Simulation summary

With DFT (LDA), we obtain for tetragonal CdHgTe2 in No. 123 a N(E) within ~0.4 eV of EF of 0.430 states/eV per atom and an energy of mixing ΔE_mix (reference states: CdTe and HgTe, both in space group Fm-3m) of 0.920 meV per atom.
With DFT (LDA), we obtain for the (11-20) facet of hexagonal TaPbSe2 in No. 187 (10.2-Å-thick slab) an avg. NN distance rNN of 2.626 Å, a slab thickness between the outermost nuclei of 8.810 Å and a minimum nearest-neighbour distance of 2.441 Å.
As measured, bulk BaFe2As2 (phase not stated) has a band gap of 0 eV (a metal, no gap). Calculations on the (100) surface of tetragonal BaFe2As2 in I4/mmm (4.0 Å film) with DFT-PBE (remark: doubtful) yield a calculated E_gap of 0.33 eV.
When WS2 (R3m) is measured, the ionisation energy is 5.74 eV (film, 1 layer). With optB88-vdW, we obtain for a 2D sheet of hexagonal WS2 in No. 194 (layer number N = 1) an ionization energy of 5.93 eV.